Computed values

Formula & Space group & Case & Theory & Remark & Result & lab value \\
\hline
monoclinic WMoSTe$_3$ & Cm, #8 & - & r2SCAN+rVV10 & - & lattice parameter along the a axis 6.887 Å; cell length b 27.88 Å; length of lattice vector c 3.445 Å & - \\
monoclinic Ge$_2$Si$_{13}$C & Cm, #8 & P incorporated on the Si sublattice (site 13 of 13), substituted fraction x = 1/39 & DFT-r2SCAN & - & lattice parameter along the a axis 16.35 Å; cell length b 3.790 Å; length of lattice vector c 12.49 Å; ⟨d$_{NN}$⟩ (dopant site, 4-fold coordination) 2.376 Å; relative change in volume per atom -0.366 % & - \\
ilmenite-type ZnGeO3 & R-3 & Nb substituting for Ge, 7.14% Nb & DFT-r2SCAN & - & lattice parameter along the a axis 4.997 Å; length of lattice vector c 13.85 Å; ⟨d$_{NN}$⟩ (dopant site, 6-fold coordination) 2.038 Å; relative change in volume per atom 1.204 % & - \\
Zr2GaC & R-3m & - & DFT-r2SCAN & - & lattice parameter along the a axis 3.333 Å; length of lattice vector c 21.03 Å & - \\
tetragonal La$_2$Ga$_2$Sn & P4/mbm, #127 & Si incorporated on the Ga sublattice, substituted fraction x = 1/12 & DFT-r2SCAN & - & lattice parameter along the a axis 7.496 Å; length of lattice vector c 4.684 Å; mean shortest interatomic distance from the doping site 2.484 Å; relative change in volume per atom -0.372 % & - \\
spinel MgSc2Se4 & Fd-3m & - & DFT-r2SCAN & - & lattice parameter along the a axis 11.18 Å; mass density 4.092 g/cm3; mean nearest-neighbour distance 2.606 Å; average distance from Mg to its 4 nearest neighbors 2.563 Å & a = 11.118 Å (spinel) \\
SrMgTiPt2 & I-4m2 & Cd substituting for Mg, 1 in 5 & DFT-r2SCAN & - & lattice parameter along the a axis 4.296 Å; length of lattice vector c 11.50 Å; ⟨d$_{NN}$⟩ (dopant site, 4-fold coordination) 2.711 Å; relative change in volume per atom 0.421 % & - \\
Ca$_5$Zn$_4$Ge & - & (110) film, roughly 10 angstroms thick, using the ordered phase's crystallographic axes & DFT-PBEsol & - & lattice parameter along the a axis 5.058 Å; cell length b 18.23 Å; mean nearest-neighbour distance 2.984 Å; thickness excluding van der Waals radii 8.057 Å & - \\
orthorhombic La$_2$FeGa$_{10}$ & Fmmm, #69 & - & DFT-PBEsol & not the ground state & lattice parameter along the a axis 6.004 Å; cell length b 6.049 Å; length of lattice vector c 26.62 Å & - \\
orthorhombic Ca$_2$Pb & Pnma, #62 & - & DFT-PBEsol & - & lattice parameter along the a axis 7.361 Å; cell length b 5.258 Å; length of lattice vector c 9.536 Å & a = 8.072, b = 5.1, c = 9.647 Å (cell quoted from ICSD entry 58920, on the paper's own axes) \\
cubic Ti$_3$AuC & Pm-3m, #221 & - & DFT-r2SCAN & - & lattice parameter along the a axis 4.163 Å & - \\
RuPSe & P21/c & - & DFT-r2SCAN & - & lattice parameter along the a axis 5.936 Å; cell length b 5.949 Å; length of lattice vector c 6.016 Å; angle β between the conventional lattice vectors a and c 112.0 ° & - \\
Mg$_3$PdZn & - & (110) film, roughly 9 angstroms thick, using the ordered phase's crystallographic axes & DFT-PBEsol & - & lattice parameter along the a axis 5.685 Å; cell length b 7.099 Å; mean nearest-neighbour distance 2.679 Å; thickness excluding van der Waals radii 7.287 Å & - \\
cubic MnAl & Pm-3m, #221 & Ni incorporated on the Mn sublattice, substituted fraction x = 1/16 & DFT-r2SCAN & - & lattice parameter along the a axis 3.020 Å; ⟨d$_{NN}$⟩ (dopant site, 8-fold coordination) 2.544 Å; relative change in volume per atom -1.103 % & - \\
AgCu2BiF8 & I422 & - & DFT-r2SCAN & - & lattice parameter along the a axis 5.547 Å; length of lattice vector c 10.47 Å & - \\
orthorhombic KLi$_2$As & Pmmn, #59 & - & DFT-HSE06 & - & lattice parameter along the a axis 4.436 Å; cell length b 6.682 Å; length of lattice vector c 6.284 Å; mass density 2.281 g/cm3; mean nearest-neighbour distance 2.791 Å; min. internuclear distance 2.595 Å & a = 4.458, b = 6.715, c = 6.27 Å (on the paper's own axes) \\
tetragonal Ca$_2$Pt$_3$PdAl$_4$ & P-4m2, #115 & Ir incorporated on the Pt sublattice (4-fold site), substituted fraction x = 1/12 & DFT-r2SCAN & - & lattice parameter along the a axis 4.274 Å; length of lattice vector c 10.20 Å; ⟨d$_{NN}$⟩ (dopant site, 4-fold coordination) 2.462 Å; relative change in volume per atom -0.418 % & - \\
tetragonal ScZrN$_2$ & P4/mmm, #123 & W incorporated on the Sc sublattice, doped with 10% tungsten & DFT-r2SCAN & - & lattice parameter along the a axis 3.205 Å; length of lattice vector c 4.520 Å; ⟨d$_{NN}$⟩ (dopant site, 6-fold coordination) 2.283 Å; relative change in volume per atom -0.735 % & - \\
tetragonal Mn$_3$Pt$_{12}$Sn & P4/mmm, #123 & - & DFT-PBEsol & - & lattice parameter along the a axis 3.905 Å; length of lattice vector c 15.65 Å & - \\
orthorhombic NbRu$_4$CuAl$_4$ & Amm2, #38 & - & DFT-r2SCAN & - & lattice parameter along the a axis 3.099 Å; cell length b 4.220 Å; length of lattice vector c 21.01 Å; mass density 8.079 g/cm3; mean nearest-neighbour distance 2.573 Å; min. internuclear distance 2.496 Å & - \\
triclinic Ag$_8$In$_2$Sn & P-1, #2 & - & DFT-r2SCAN & - & lattice parameter along the a axis 4.230 Å; cell length b 6.668 Å; length of lattice vector c 7.866 Å & - \\
tetragonal Ti$_4$PdS$_8$ & I-4m2, #119 & - & DFT-r2SCAN & - & lattice parameter along the a axis 7.082 Å; length of lattice vector c 10.02 Å & - \\
stibnite Sb$_2$S$_3$ & - & Ni incorporated on the Sb sublattice (5-fold site), substituted fraction x = 1/16 & r2SCAN+rVV10 & - & lattice parameter along the a axis 11.49 Å; cell length b 3.800 Å; length of lattice vector c 11.21 Å; ⟨d$_{NN}$⟩ (dopant site, 5-fold coordination) 2.307 Å; relative change in volume per atom -0.853 % & - \\
rhombohedral K$_4$ZnAsP & R3m, #160 & Cs incorporated on the K sublattice (next to 3 As, 6 K and 1 P), substituted fraction x = 1/16 & DFT-r2SCAN & - & lattice parameter along the a axis 5.707 Å; length of lattice vector c 26.78 Å; ⟨d$_{NN}$⟩ (dopant site, 10-fold coordination) 3.784 Å; relative change in volume per atom 1.917 % & - \\
rhombohedral BeCdZn$_2$S$_4$ & R3m, #160 & - & DFT-r2SCAN & - & lattice parameter along the a axis 3.788 Å; length of lattice vector c 37.86 Å & - \\
YAlSi & - & (110) film, roughly 7 angstroms thick, using the ordered phase's crystallographic axes & DFT-PBEsol & - & lattice parameter along the a axis 5.741 Å; cell length b 14.43 Å; mean nearest-neighbour distance 2.596 Å; thickness excluding van der Waals radii 5.711 Å & - \\
Gd2S3-type Y$_2$O$_3$ & - & - & DFT-HSE06 & - & lattice parameter along the a axis 5.955 Å; cell length b 3.306 Å; length of lattice vector c 12.94 Å; mass density 5.889 g/cm3; mean nearest-neighbour distance 2.257 Å; min. internuclear distance 2.213 Å & Y2O3 (Ia-3): density 5.031 g/cm³ (theoretical density of full-dense solid) \\
monoclinic In$_6$As$_5$Sb & C2, #5 & - & DFT-PBEsol & - & lattice parameter along the a axis 6.142 Å; cell length b 18.52 Å; length of lattice vector c 6.167 Å & - \\
tetragonal CdIn$_2$Se$_4$ & I4$_1$/amd, #141 & - & DFT-r2SCAN & - & lattice parameter along the a axis 8.090 Å; length of lattice vector c 11.44 Å & - \\
orthorhombic InAl$_2$BP$_4$ & Amm2, #38 & - & DFT-r2SCAN & - & lattice parameter along the a axis 3.782 Å; cell length b 7.661 Å; length of lattice vector c 10.75 Å & - \\
ScNi6P4 & P-6m2 & - & DFT-r2SCAN & - & lattice parameter along the a axis 6.552 Å; length of lattice vector c 3.493 Å & - \\
trigonal BaFeO$_6$I & P312, #149 & - & DFT-r2SCAN & not the ground state & lattice parameter along the a axis 5.238 Å; length of lattice vector c 5.751 Å & - \\